Task: estimate the r²SCAN result for MgHg2Zn3Se6 (space group Pmm2) (P = 2 GPa).
Answer: mean atomic volume 24.6 A^3/atom

Q: What does vdW-DF2 give for FeNbF6 (space group Fm-3m) (collinear AFM, moments changing sign from one (001) plane to the next)?
A: The magnetic moment is 0.00 μB/atom.

Q: What does LDA give for Rb2SeCl6 (space group Fm-3m)?
A: The calculated minimum vertical band gap is 2.760 eV.

Task: estimate the HSE06 result for CsKO2 (space group C2/c).
Answer: mean atomic volume 23.2 A^3/atom

Task: estimate the r²SCAN result for HfTiSiGe (space group P21/m) (+2.4% biaxial strain in the (001) plane, other dimensions held).
Answer: DOS near E_F (about ±0.2 eV) 0.395 states/eV per atom and avg. in-plane stress (+ = tension) 7.477 GPa

Task: estimate the r²SCAN result for YFe3B4O12 (space group R32) (P = 16 GPa).
Answer: maximum atom-resolved spin moment 4.184 μB

Q: What does r²SCAN+D4 give for SbCl5 (antimony pentachloride) (space group P63/mmc) (P = 1 GPa)?
A: The calculated E_gap is 1.87 eV.

Task: estimate the PET-OMat-S (machine-learned potential) result for PbCdSn2SeS3 (space group Cm).
Answer: formation energy -0.47 eV per atom

Q: What does r²SCAN give for YCu2Sb (space group P63/mmc)?
A: The DOS near E_F (about ±0.2 eV) is 0.095 states/eV per atom.

Task: estimate the PBEsol+DMFT result for Ba3FeSn2O9 (space group P-3m1).
Answer: largest long-lived d-shell local moment in the paramagnetic state 3.936 μB and largest unscreened (instantaneous) d-shell local moment 4.074 μB

In the lab, AgInSe2 (I-42d) shows a volume of 27.27 Å³/atom (diffraction).
Q: What does PBEsol give for AgInSe2 (space group R-3m)?
A: The mean atomic volume is 21.7 A^3/atom.

Task: estimate the r²SCAN result for Ru2Rh4Ni5 (space group P-1) (remark: doubtful: it includes the strain energy of another functional's geometry).
Answer: formation energy 0.09 eV per atom